DFT results

CuNi$_2$Al$_3$ (P4/mmm) by r²SCAN → DOS near E$_F$ (about ±0.2 eV) 0.308 states/eV per atom, G$_{Hill}$ 76.63 GPa, VRH-averaged elastic modulus E 198.6 GPa, elastic stiffness constant C$_{11}$ 208.2 GPa, elastic stiffness constant C$_{12}$ 150.2 GPa, elastic stiffness constant C$_{13}$ 132.3 GPa
RbScSe$_2$ (R-3m) by r²SCAN → formation energy from the elements -1.87 eV/atom
BaTaN$_2$ (R-3m) by optB88-vdW → bulk modulus 163 GPa
ordered Sn$_{0.5}$Ge$_{0.5}$Se$_2$ (P-42c) by HISS → computed energy gap 1.90 eV
ScZnAsO (P4/nmm) by PET-MAD-S 1.6 (machine-learned potential) (remark: without LO-TO splitting) → highest Γ-point phonon frequency 531 cm⁻¹
Sn$_3$Si$_4$Ge$_2$C$_3$ (Cm) by HSE03 → computed energy gap 0.00 eV
GaAl2As2Sb (I-4m2) by DD-r2SCANH → computed energy gap 1.72 eV
Hf$_2$ZrN (C2) by GGA-PBEsol → formation energy from the elements -1.03 eV/atom
Rb$_3$AuCl$_2$ (Immm) by GGA-PBEsol (remark: without LO-TO splitting) → highest Γ-point phonon frequency 123 cm⁻¹
MgZn$_5$S$_2$Se$_4$ (Cm), under uniaxial strain of -1.5% in the [001] direction by MACE-MPA-0 (machine-learned potential) → E(ε) − E(0) 1.488 meV atom⁻¹, longitudinal stress in uniaxial tension (+) or compression (−) -1.373 GPa
Ti2WRh3 (P4/mmm) by vdW-DF3-opt1 → computed energy gap 0.00 eV
GdFe$_2$ (F-43m) by r²SCAN (remark: doubtful) → frequency of the lowest Γ-point optical mode (negative values denote imaginary frequencies) 125.5 cm⁻¹
Mo$_2$Ru$_3$Ni (P3m1), strained +1.5% in shear between [11-20] and [1-100] by r2SCAN+rVV10 → DOS near E$_F$ (about ±0.2 eV) 1.005 states/eV per atom, E(ε) − E(0) 0.821 meV atom⁻¹, shear stress σ$_s$ 1.328 GPa
NaRhTe$_2$ (R-3m) by LDA → frequency of the lowest Γ-point optical mode (negative values denote imaginary frequencies) 96.34 cm⁻¹
Ir$_2$Ru (Immm) by BEEF-vdW → DOS near E$_F$ (about ±0.2 eV) 0.931 states/eV per atom, average electron speed at the Fermi level 5.593 10⁵ m/s
LaYPd2Ga2 (P-3m1) by GGA-PBEsol → frequency of the lowest Γ-point optical mode (negative values denote imaginary frequencies) 77.37 cm⁻¹
TlInZnSiTe$_4$ (I222), under uniaxial strain of +0.5% in the [100] direction by HSE (remark: without LO-TO splitting) → highest Γ-point phonon frequency 357 cm⁻¹
CdHfO3 (Cmcm) by HSE → computed energy gap 4.15 eV
ordered In$_{0.5}$Al$_{0.5}$Y$_2$Zn (R-3m) by r²SCAN → mean atomic volume 23.9 Å3/atom
ZrAlSe (P4/nmm) by r²SCAN → DOS near E$_F$ (about ±0.2 eV) 0.458 states/eV per atom
Pt2B (P63/mmc) by rev-vdW-DF2 → mean atomic volume 12.8 Å3/atom
Ga$_2$AlBAs$_4$ (P3m1), constrained to the Ga$_2$AlBP$_4$ lattice by HSE → computed smallest valence-to-conduction band gap at the same k-point 0.907 eV
ordered La$_2$S$_2$Te$_{0.5}$Se$_{0.5}$ (C2/m) by GGA-PBEsol → mean atomic volume 33.5 Å3/atom
Mo2BC (Amm2) by GGA-PBEsol (remark: without LO-TO splitting) → highest Γ-point phonon frequency 602 cm⁻¹
GeV$_2$S$_4$Se$_2$ (P-3m1) by HSE (remark: doubtful: it includes the strain energy of another functional's geometry) → formation energy from the elements -0.69 eV/atom
Cu$_4$PtAl$_5$ (P4/mmm) by r²SCAN → formation energy from the elements -0.35 eV/atom
C$_2$HgN$_2$S$_2$ (C2/m), P = 1 GPa by HSE06+D3 → mean atomic volume 19.2 Å3/atom; vs measured: C2HgN2S2 (C2/m) at ambient pressure: volume 20.12 Å³/atom (diffraction)
Mg2Sc2MoWO8 (C2/m), at 5 GPa by r²SCAN (remark: not the ground state) → net spin moment 0.00 Bohr magnetons per atom
Ta$_2$Ag (P4/nmm), constrained to the Ta$_2$Pd lattice by EAM (force field) → frequency of the lowest Γ-point optical mode (negative values denote imaginary frequencies) 74.80 cm⁻¹
Sr2ZnPbTe4 (P2/m) by r²SCAN → formation energy from the elements -1.10 eV/atom
Ba$_2$ZnAgN (P4/mmm) by GGA-PBEsol → frequency of the lowest Γ-point optical mode (negative values denote imaginary frequencies) 38.65 cm⁻¹
Ag2HfCl6 (R-3) by r²SCAN → hole effective mass m$_h$* harmonically averaged over directions 2.342 m_0